Computed values

formula	space group	system	theory	remark	computed band gap [eV]	experimental value
Nb2TaN3	Immm, orthorhombic	external pressure of 1.5 GPa	r2SCAN meta-GGA	-	0.00	-
C20H14F4O4	P-1, triclinic	external pressure of 1 GPa	DD-r2SCANH	-	4.84	-
SO3	P2_1/c, monoclinic	ε_[001] = +1%, uniaxial	v2-sregTM	-	5.73	-
MgO	Pm-3m	-	N12-SX	-	4.63	MgO (rocksalt, Fm-3m): band gap 7.5 eV (approximate value)
C10H2Cl2O2S2	P2_1/c, monoclinic	-	N12-SX	-	1.53	-
CdCu2GeSe3Te	Cm, monoclinic	-	TPSSh	-	0.49	-
MgCs2Ge	Cmcm, orthorhombic	-	B3LYP	-	0.94	-
CrTe2	Pnnm, orthorhombic	-1% equibiaxial strain in (001)	DFT (PBEsol)	not the ground state	0.00	-
ZnCd2MgTe4	R3m, rhombohedral	R3m ordering, 40% unlike pairs	DFT (PBEsol)	-	0.93	-
Si4Ge3Sn	Pmm2, orthorhombic	-	r2SCAN meta-GGA	-	0.58	-
alpha-Sb2Te3	-	-	GW (G0W0 from HSE06)	-	0.40	band gap 0.3 eV (tetradymite, 298 K)
Mo2W3Ta2	R-3m, rhombohedral	+2% equibiaxial strain in (0001)	HSE06 hybrid DFT	-	0.00	-
Ge	P4_32_12, tetragonal	-	r2SCAN meta-GGA	-	0.70	-
In2PSb	Pmc2_1, orthorhombic	-	HSE06 hybrid DFT	-	0.48	-
Ir7Sn	Fm-3m	+2.4% uniaxial strain along [110]	revTPSS	-	0.00	-
cubic GeTe	-	-	HSEsol	-	0.37	GeTe (distorted rock salt, R3m): band gap 0.6 eV
Ga4Au3PdBa2	P-4m2, tetragonal	-	HSE06 hybrid DFT	-	0.00	-
LaCmBr3Cl3	P-6, hexagonal	ε_[11-20] = +1.5%, uniaxial	DFT (PBEsol)	-	2.53	-
ZnAt2	P6_3mc, hexagonal	-	RS-DDH	-	2.06	-
Sc2Rb2As2S	I4/mmm, tetragonal	-	DFT (PBEsol)	-	0.00	-
CaSr2B2Se6	C2/m, monoclinic	-	HSE06 hybrid DFT	-	2.21	-
Al4InBAs6	P3m1, trigonal	-	HSE06 hybrid DFT	-	0.25	-
TiMnCl6	R-3, rhombohedral	+2.25% shear deformation between [11-20] and [0001]	DD-RSH-CAM	-	3.73	-
Ti2Rh2Co2ZnAl	P4mm	-	r2SCAN meta-GGA	-	0.00	-